[RPBE] NiAg in P4/mmm, tetragonal: magnetic moment = 0.17 μB per atom
[PET-OMAD-S+D3(BJ) (machine-learned potential)] InN: cell volume per atom = 15.2 Å³/atom [experimental value: volume 15.39 Å³/atom (diffraction)]
[DFT-PBEsol] Sn2CSi in P3m1, trigonal, +2.4% uniaxial strain along [0001], other dimensions held: calculated energy band gap = 0.00 eV
[DFT (LDA)] WMoS2Se2 in P3m1, trigonal, -3% biaxial strain in the (0001) plane: calculated direct band gap = 1.630 eV [experimental value: WMoS2Se2 (alloy, P63/mmc): optical gap 1.74 eV (nanostructure, UV-Vis absorbance)]